formula & symmetry & system & method & result & lab value \\
\hline
indium nitride & - & NM calculation & r2SCAN meta-GGA & V/N 15.6 Å^3/atom & InN (P63mc): volume = 15.39 Å³/atom (diffraction) \\
Zn2AgBO4 & Pmn21 & - & HSE06 with spin-orbit coupling & computed energy band gap 2.45 eV & - \\